## CaB6 (Pm-3m)
PET-OMat-S (machine-learned potential) results
average volume per atom: 10.2 Å³/atom
observed: volume 10.21 Å³/atom (diffraction)

## niningerite (MgS)
AM05 results
E_form: -1.45 eV per atom
observed: formation enthalpy -346 kJ/mol (298.15 K)

## Hf4ZrC5 (R-3m), B substituting for C (site 1 of 3), 20% B
PBE results
cell parameter a: 3.304 Å
c-axis lattice parameter: 41.03 Å
average distance from the impurity site to the 6 nearest atoms: 2.431 Å
change in average atomic volume: 2.248 %

## layered LiRhO2
r2SCAN results
average volume per atom: 9.4 Å³/atom

## NbVO5 (Cm), (0 1 0) surface, 5.6 Å thick film
PBE results
surface energy γ: 0.36 J m⁻²

## CdSnSi2O7 (C2), In dopant on a Si site (In_Si), 1 of 6 replaced
LDA results
total spin moment ms of the cell: 0.999 μ_B
max. atomic spin moment ms: 0.172 μ_B

## NbWSi4 (C2/m), (1 0 0) surface, 8.0 Å thick film
PET-MAD-S 1.6 (machine-learned potential) results
surface energy γ: 2.02 J m⁻²

## B1 PbTe
PBEsol results
vL (polycrystal): 3.130 km s⁻¹
transverse elastic wave velocity in the polycrystal: 1.798 km s⁻¹
elastic Debye temperature θD: 183.7 K
observed: longitudinal speed of sound 2900 m/s (NaCl type), transverse speed of sound 1600 m/s (NaCl type), Debye temperature 176.9 K (from elastic constants, ultrasonic pulse echo)

## TaNbN (P3m1), (11-20) surface, 6.2 Å thick film
PBEsol results
surface energy γ: 2.99 J m⁻²

## LiGeSi (R3m), (11-20) surface, 7.7 Å film
PBE results
work function φ: 3.43 eV

## ordered Si1.5Ge0.5C (P2_1)
PBEsol results
average volume per atom: 14.3 Å³/atom

## BaIn2Al2 (Imm2), (0 1 0) surface, 9.5 Å thick film
PBEsol results
surface energy γ: 0.73 J m⁻²

## Ni4GeSi (Pmn21), neutral Ni vacancy (site 2 of 4), 24-atom cell, from the pure elements
PBEsol results
E_form: 1.09 eV

## Al2TeSe (P-6m2)
PBE+D3(BJ) results
cell parameter a: 3.900 Å
c-axis lattice parameter: 16.66 Å
density: 3.943 g cm⁻³
average nearest-neighbor distance: 2.547 Å
average bond length from Te to its 3 closest atoms: 2.634 Å

## ZnO, (10-10) surface, 8.5 Å thick film
PW91 results
surface energy γ: 1.06 J m⁻²

## MoSSe (P-3m1)
PET-OMat-S+D3(BJ) (machine-learned potential) results
average volume per atom: 18.6 Å³/atom

## In3GaPSb3 (Amm2)
PBEsol results
average bond length from In to its 4 closest atoms: 2.750 Å

## ScAuGe (P6_3mc), (11-20) surface, 8.7 Å thick film
r2SCAN results
E_vac − E_VBM: 4.17 eV

## rutile GeO2 (P4_2/mnm), neutral F in an interstitial position (F_i), supercell of 24 atoms, under oxygen-rich conditions
PBE results
E_form: 3.21 eV

## BiSbSeTe2 (R3m)
PBE+D3(BJ) results
minimum optical phonon frequency ω_min at the Γ point (imaginary modes negative): 45.14 1/cm

## α-CsPbI3 (Pm-3m)
PET-MAD-S 1.6 (machine-learned potential) results
average volume per atom: 51.1 Å³/atom
observed: CsPbI3 (Pnma): volume 44.51 Å³/atom (295 K, diffraction)

## TaSi (P63/mmc), (0001) surface, 14.8 Å film
r2SCAN results
remark: doubtful
density of states within about 0.2 eV of the Fermi energy: 0.549 states/eV per atom

## Na3LiInVO6 (P1)
PET-OMAD-S+D3(BJ) (machine-learned potential) results
Hill-averaged shear modulus GH: 12.87 GPa
E_VRH: 35.33 GPa
max. Γ phonon freq. (computed cell): 831.7 1/cm
Poisson's ratio νH in the Hill approximation: 0.373
vL (polycrystal): 4.343 km s⁻¹
transverse elastic wave velocity in the polycrystal: 1.956 km s⁻¹

## InAlPAs (P3m1), (11-20) surface, 8.2 Å film
PBE results
surface energy γ: 0.45 J m⁻²